{"formula": "CaPd3B", "sg": "#221", "xc": "PBEsol+U", "density of electronic states g(E) within roughly 0.2 eV on either side of the Fermi level [states/eV per atom]": 0.719}
{"formula": "Mg3MoN3", "sg": "#63", "case": "+0.8% biaxial strain in the (001) plane", "xc": "r2SCAN-L", "density of electronic states g(E) within roughly 0.4 eV on either side of the Fermi level [states/eV per atom]": 0.109, "strain energy [meV per atom]": 0.997, "mean biaxial stress (tension positive) [GPa]": 2.273}
{"formula": "RbKNaP", "sg": "#186", "xc": "SOGGA", "remark": "without LO-TO splitting", "highest phonon wavenumber at q = 0 (without LO–TO splitting) [cm⁻¹]": 179}
{"formula": "LaNiNb2O7Br", "sg": "#123", "xc": "DFT (r2SCAN)", "density of electronic states g(E) within roughly 0.4 eV on either side of the Fermi level [states/eV per atom]": 0.140}
{"formula": "alpha-tetrathiafulvalene (C6H4S4)", "sg": "P21/c", "case": "at 8 GPa", "xc": "DD-r2SCANH", "calculated lowest direct bandgap [eV]": 1.857}
{"formula": "Sc3CdIr4Rh4Al4", "sg": "P-43m", "xc": "DFT (r2SCAN)", "remark": "doubtful", "density of electronic states g(E) within roughly 0.4 eV on either side of the Fermi level [states/eV per atom]": 0.190}
{"formula": "Mg2GeS4", "sg": "#164", "xc": "DFT (PBEsol)", "wavenumber of the lowest-lying optical phonon at the Brillouin zone centre (negative if imaginary) [cm⁻¹]": 90.42, "average ε∞": 5.539, "zero-frequency electronic refractive index (directional average)": 2.353}
{"formula": "Rh4CuAl3", "sg": "#166", "case": "-0.5% uniaxial strain along [1-100]", "xc": "DFT (PBEsol)", "density of electronic states g(E) within roughly 0.2 eV on either side of the Fermi level [states/eV per atom]": 0.366, "strain energy [meV per atom]": 0.290, "axial stress under uniaxial loading (tensile positive) [GPa]": -1.417}
{"formula": "Ta3Ni", "sg": "#65", "case": "at 8 GPa", "xc": "MACE-MPA-0 (machine-learned potential)", "average volume per atom [Å^3/atom]": 15.7}
{"formula": "NpSbSe", "sg": "P4/nmm", "xc": "PET-OMat-S (machine-learned potential)", "bulk modulus B0 [GPa]": 58}
{"formula": "Cs2Sr2PAs", "sg": "#99", "case": "-1.5% biaxial strain in the (001) plane", "xc": "DFT (r2SCAN)", "average volume per atom [Å^3/atom]": 39.6}
{"formula": "CdSn2Se2Te", "sg": "#139", "xc": "PET-OMat-S (machine-learned potential)", "GH [GPa]": 16.83, "aggregate Young's modulus Y (VRH) [GPa]": 44.84, "Poisson's ratio νH in the Hill approximation": 0.332, "speed of sound (longitudinal, polycrystalline) [km/s]": 3.279, "transverse wave speed cT in a polycrystalline solid [km/s]": 1.645, "Debye temperature (elastic) [K]": 180.3}
{"formula": "Hf2Pt2S3Se5", "sg": "P3m1", "xc": "HSE06+D3", "lattice parameter along the a axis [angstrom]": 3.659, "lattice parameter c [angstrom]": 23.37, "ρ [g/cm³]": 7.590, "mean nearest-neighbour distance [angstrom]": 2.516, "shortest S–neighbor distance in the first coordination shell [angstrom]": 2.413, "longest center-to-vertex distance in the S coordination polyhedron [angstrom]": 2.529}
{"formula": "VAu4", "sg": "C2/m", "case": "+1% biaxial strain in the (100) plane", "xc": "DFT (PBEsol)", "density of electronic states g(E) within roughly 0.4 eV on either side of the Fermi level [states/eV per atom]": 0.768, "largest local magnetic moment (spin contribution) [Bohr magnetons]": 2.046, "strain energy [meV per atom]": 1.762, "mean biaxial stress (tension positive) [GPa]": 1.609, "measured": "unstrained VAu4 (I4/m): ordered moment 1 μB (for V, pulsed-field magnetization)"}
{"formula": "Li4CrFe3O8", "sg": "P2/m", "xc": "DFT (PBEsol)", "magnetic moment per atom [μB per atom]": 0.38}
{"formula": "Mo2ReSnS8", "sg": "Pm", "xc": "rVV10", "E_form [eV atom⁻¹]": -0.52}